{"compound": "Ge5SSe2Te2", "space_group": "R3m, no. 160", "method": "vdW-DF2", "cell volume per atom [A^3/atom]": 29.7}
{"compound": "SrCa2Ga", "space_group": "P4/mmm", "method": "OFR2", "cell volume per atom [A^3/atom]": 34.6}
{"compound": "LaYP2", "space_group": "P4/mmm, no. 123", "method": "r²SCAN", "cell volume per atom [A^3/atom]": 25.5}
{"compound": "CuInSTe", "space_group": "I212121", "method": "PET-MAD-S 1.6 (machine-learned potential)", "cell volume per atom [A^3/atom]": 25.4}
{"compound": "Rb2Mg2PBi", "space_group": "P4mm, no. 99", "method": "PET-MAD-S 1.6 (machine-learned potential)", "cell volume per atom [A^3/atom]": 30.9}
{"compound": "Y2SbO2", "space_group": "I4/mmm, no. 139", "method": "r²SCAN", "cell volume per atom [A^3/atom]": 19.6}
{"compound": "B3N2As", "space_group": "I-4m2, no. 119", "method": "r²SCAN", "cell volume per atom [A^3/atom]": 8.2}
{"compound": "BeRu3Ti4", "space_group": "Im-3m, no. 229", "method": "PET-OMAD-S (machine-learned potential)", "cell volume per atom [A^3/atom]": 13.8}
{"compound": "B5P3AsSb", "space_group": "R3m, no. 160", "method": "PET-OMat-S (machine-learned potential)", "cell volume per atom [A^3/atom]": 13.5}
{"compound": "InGaAsP", "space_group": "P-4m2, no. 115", "system": "+1.5% uniaxial strain along [001]", "method": "r2SCAN-L", "cell volume per atom [A^3/atom]": 24.4}
{"compound": "Y3In", "space_group": "P4/mmm, no. 123", "method": "LDA", "cell volume per atom [A^3/atom]": 27.4}
{"compound": "Mg2Sn2PAs3", "space_group": "C2", "method": "PET-OMAD-S (machine-learned potential)", "cell volume per atom [A^3/atom]": 26.8}
{"compound": "ordered AlP0.2Sb0.8", "space_group": "I-4, no. 82", "system": "+1.2% biaxial strain in the (001) plane", "method": "LAK", "cell volume per atom [A^3/atom]": 28.8}
{"compound": "NbSi3C4", "space_group": "Cm, no. 8", "method": "r2SCAN+D3(BJ)-ATM", "cell volume per atom [A^3/atom]": 11.3}
{"compound": "Sc4As3S", "space_group": "Cmmm, no. 65", "system": "+1% biaxial strain in the (001) plane", "method": "LDA", "cell volume per atom [A^3/atom]": 18.9}
{"compound": "β-Ga2Se3", "space_group": "Cc", "system": "+1.6% biaxial strain in the (001) plane", "method": "r²SCAN", "cell volume per atom [A^3/atom]": 25.9, "experimental value": "unstrained Ga2Se3 (Cc): volume 24.56 Å³/atom (diffraction)"}
{"compound": "YCuAl5", "space_group": "P4/mmm, no. 123", "method": "HSEsol", "cell volume per atom [A^3/atom]": 17.5}
{"compound": "MgGa2Te4", "space_group": "R-3m, no. 166", "method": "HSE06+D3(BJ)", "cell volume per atom [A^3/atom]": 29.1}
{"compound": "Ti2MoRu", "space_group": "Fm-3m", "method": "r²SCAN", "cell volume per atom [A^3/atom]": 15.0}
{"compound": "SnFBr", "space_group": "C2/m", "system": "at 8 GPa", "method": "vdW-DF", "cell volume per atom [A^3/atom]": 20.5}
{"compound": "nickel orthogermanate", "space_group": "Fd-3m, no. 227", "method": "GGA-PBEsol", "cell volume per atom [A^3/atom]": 9.8}
{"compound": "HfTi2C", "space_group": "Cmmm, no. 65", "method": "LDA", "cell volume per atom [A^3/atom]": 14.7}
{"compound": "Fe3Ge", "space_group": "Pm-3m, no. 221", "system": "-1.6% biaxial strain in the (001) plane", "method": "SevenNet-l3i5 (machine-learned potential)", "cell volume per atom [A^3/atom]": 12.1, "experimental value": "unstrained Fe3Ge (P63/mmc): volume 12.21 Å³/atom (diffraction)"}
{"compound": "Hf3VSi4", "space_group": "Pmmm, no. 47", "method": "PET-OMat-S (machine-learned potential)", "cell volume per atom [A^3/atom]": 16.6}
{"compound": "stannite CZGeSe", "space_group": "I-42m, no. 121", "system": "-2% biaxial strain in the (001) plane", "method": "LDA", "cell volume per atom [A^3/atom]": 20.4, "experimental value": "unstrained Cu2ZnGeSe4 (I-42m): volume 21.73 Å³/atom (diffraction)"}
{"compound": "monoclinic aluminum orthoniobate", "space_group": "C2/m, no. 12", "method": "HISS", "cell volume per atom [A^3/atom]": 11.5}
{"compound": "MgZn7S4Se4", "space_group": "P3m1", "method": "r²SCAN", "cell volume per atom [A^3/atom]": 21.5}
{"compound": "Cd4Zn3S5Te2", "space_group": "R3m", "system": "at 1.5 GPa", "method": "r2SCAN+D3(BJ)", "cell volume per atom [A^3/atom]": 24.3}
{"compound": "Cs3K2AgSb2", "space_group": "R-3m, no. 166", "system": "-1.5% biaxial strain in the (0001) plane", "method": "LDA", "cell volume per atom [A^3/atom]": 36.8}
{"compound": "CsCuCdS2", "space_group": "Cmme, no. 67", "method": "PET-OMat-S (machine-learned potential)", "cell volume per atom [A^3/atom]": 28.4}
{"compound": "Cd6STe5", "space_group": "C222, no. 21", "method": "Stillinger-Weber (force field)", "cell volume per atom [A^3/atom]": 32.3}
{"compound": "RbLi2SeCl", "space_group": "I4mm, no. 107", "method": "r²SCAN", "cell volume per atom [A^3/atom]": 24.1}